Calculations on LuIrBeSi₂ in I-4m2 with GGA-PBE yield a volume per atom of 15 A^3/atom.

Experiment gives RuP2 (Pnnm) a volume of 14.42 Å³/atom (diffraction). Calculations on marcasite ruthenium diphosphide with GGA-PBE yield a volume per atom of 15 A^3/atom.

Calculations on Cs₃U₃Se₂S₄ in C2/m with GGA-PBE yield a volume per atom of 31 A^3/atom.

With r2SCAN+D4, we obtain for C₃HS₅Cl in P1 a volume per atom of 18 A^3/atom.

With r2SCAN meta-GGA, we obtain for Tb₆OsIr in I222 (without spin polarization) a volume per atom of 26 A^3/atom.

Calculations on Cs₂CoPdF₆ in Fm-3m with r2SCAN+rVV10 yield a volume per atom of 16 A^3/atom.

Calculations on LiLaTe₂ in I4₁/amd with r2SCAN+rVV10 yield a volume per atom of 32 A^3/atom.

With GGA-PBE, we obtain for PtIn₆Ga₂O₈ in Fm-3m a volume per atom of 15 A^3/atom.